rhombohedral Sc₄CoZnAlGa in R3m (1/1 superlattice) was studied in BEEF-vdW (remark: doubtful: it includes the strain energy of another functional's geometry), where its formation energy per atom equals -0.44 eV/atom.
Within mBEEF, Heusler MnCo₂Si (remark: doubtful: it includes the strain energy of another functional's geometry) is found to have a formation energy per atom of -0.55 eV/atom. As measured, MnCo2Si (Fm-3m) has a formation enthalpy of -169.6 kJ/mol, or -0.4394 eV/atom (powder, 298 K, high-temperature direct synthesis calorimetry).
Ta5Ru in Cmmm was studied in MS-PBEl (remark: doubtful: it includes the strain energy of another functional's geometry), where its formation energy per atom equals -0.19 eV/atom.
HfNbSi in Ima2 was studied in DFT-HSE06 (remark: doubtful: it includes the strain energy of another functional's geometry), where its formation energy per atom equals -0.75 eV/atom.
tetragonal ZrNi₂Ge₂ in I4/mmm was studied in DFT-PBEsol, where its formation energy per atom equals -0.64 eV/atom.
Hf2TaNbCr8 in P-4m2 (1 + 1 superlattice) was studied in TM (remark: doubtful: it includes the strain energy of another functional's geometry), where its formation energy per atom equals -0.07 eV/atom.
Within r²SCAN+D3(BJ), NbWS4 in R-3m (2 + 2 superlattice) is found to have a formation energy per atom of -0.94 eV/atom.
trigonal Ag₄Au₂InSn in P3m1 (2/2 superlattice) was studied in DFT-r2SCAN, where its formation energy per atom equals 0.05 eV/atom.
Within AM05, orthorhombic Sc₆Ru₄FeCo in Pmmm (1/1 superlattice) (remark: doubtful: it includes the strain energy of another functional's geometry) is found to have a formation energy per atom of -0.36 eV/atom.
cubic VRu₂Zn in Fm-3m was studied in MS2 (remark: doubtful: it includes the strain energy of another functional's geometry), where its formation energy per atom equals -0.30 eV/atom.
tetragonal Ti₂Ta₂NbWCo₂ in P-4m2 (1/1 superlattice) was studied in DFT-r2SCAN, where its formation energy per atom equals -0.05 eV/atom.
Within PET-OMat-S (machine-learned potential), tetragonal LaCoGe₃ in I4mm is found to have a formation energy per atom of -0.62 eV/atom.
Within DFT-HSE06, tetragonal Ca₂Pb₂AsP in P4mm is found to have a formation energy per atom of -0.72 eV/atom.
Within SevenNet-l3i5 (machine-learned potential), tetragonal CdHgOTe in P-4 (2/2 superlattice) (remark: doubtful: it relaxed to a cell whose proportions differ from the given one's by over 8%) is found to have a formation energy per atom of -0.40 eV/atom.
monoclinic Ge₄SeSTe₂ in Pm (1/1 superlattice) was studied in LAK (remark: doubtful: it includes the strain energy of another functional's geometry), where its formation energy per atom equals 0.00 eV/atom.
Within vdW-DF, monoclinic FeCoC in P2/m (1/1 superlattice) (remark: doubtful: it includes the strain energy of another functional's geometry) is found to have a formation energy per atom of 0.15 eV/atom.
rhombohedral cadmium cyanamide (CdCN₂) in R-3m was studied in rVV10, where its formation energy per atom equals -0.01 eV/atom.
cubic Hf₂MnIr in Fm-3m was studied in SevenNet-0 (machine-learned potential), where its formation energy per atom equals -0.65 eV/atom.
Within PET-OMat-S (machine-learned potential), tetragonal Ti₂Nb₂MoCo₃ in P4/mmm (4/4 superlattice) is found to have a formation energy per atom of -0.17 eV/atom.
MoW3 in Immm was studied in RPA@r²SCAN, where its formation energy per atom equals 0.01 eV/atom.
Within DFT-PBEsol, tetragonal Fe₄Ni₂AlGa in P-4m2 (2/2 superlattice) is found to have a formation energy per atom of -0.24 eV/atom.
monoclinic Zn₂SiGeP₄ in Pm (1/1 superlattice) was studied in DFT-HSE06 (remark: doubtful: it includes the strain energy of another functional's geometry), where its formation energy per atom equals -0.20 eV/atom.
Within DFT-PBEsol, CuAl2-type Ta₂Ni is found to have a formation energy per atom of -0.24 eV/atom.
Within DFT (LDA), orthorhombic Cu₄Ge₂Se₃S₃ in Pmm2 (1/1 superlattice) (remark: doubtful: it includes the strain energy of another functional's geometry) is found to have a formation energy per atom of -0.32 eV/atom.